1. Ta2NbC3 (Immm): PBEsol E_form -0.67 eV/atom
2. CaHgC2O6 (R-3): SevenNet-0 (machine-learned potential) cell volume per atom 12.8 Å^3/atom
3. CuAu-ordered GaInSb2 (#115), ε_[100] = -0.8%, uniaxial: PBEsol strain energy 0.374 meV per atom, uniaxial normal stress (compression negative) -0.494 GPa
4. δ2-MoN, applied [0001]–[11-20] shear of +1.5%: PBE (remark: doubtful: the run may have ended in a false, metastable or unconverged electronic or spin state) density of electronic states g(E) within roughly 0.2 eV on either side of the Fermi level 0.471 states/eV per atom, average Fermi velocity 7.863 10⁵ m/s
5. GaInS2, ultrathin sheet, biaxially strained in plane by +0.5%: HSE06 calculated bandgap 2.98 eV
6. Pt2GeSi (#31), under biaxial strain of +1.5% in the (010) plane, other dimensions fixed: PBE density of electronic states g(E) within roughly 0.2 eV on either side of the Fermi level 0.264 states/eV per atom, strain energy 7.070 meV per atom, average in-plane stress (tensile positive) 4.711 GPa
7. Cu2Cs2Cl3I3 (#8): HSEsol magnetic moment 0.20 μB per atom
8. Sn2GeSiO8 (#10), under biaxial strain of +4.5% in the (001) plane, other dimensions fixed: MACE-MPA-0 (machine-learned potential) strain energy 59.22 meV per atom, average in-plane stress (tensile positive) 17.94 GPa
9. ZnMgO2 (#187): PET-OMAD-S (machine-learned potential) lowest q = 0 optical phonon frequency ν_opt (minus sign if imaginary) 194.3 cm^-1
10. MgKSb (#129), -2% equibiaxial strain in (001): HSE06@PBE calculated bandgap 1.85 eV
11. Fe2SeTe (#187): revPBE magnetic moment 1.20 μB per atom
12. CrCuNI (#160): rev-vdW-DF2 (remark: not the ground state) cell volume per atom 17.6 Å^3/atom
13. A15 V3Ge (#223): PBEsol cell volume per atom 13.0 Å^3/atom [lab value: volume 13.48 Å³/atom (diffraction)]
14. Ga4Eu (#139): PBE magnetic moment 1.37 μB per atom [lab value: saturation moment per atom 1.4 μB (BaAl4-type tetragonal, single crystal, in a saturating field, 2 K, isothermal magnetisation)]
15. In2SeS (Pmn21), +0.8% biaxial strain in the (001) plane: r2SCAN effective mass of electrons 0.35 mₑ
16. NiPtMn (#156), lattice fixed to that of MnFeNi: r2SCAN calculated bandgap 0.00 eV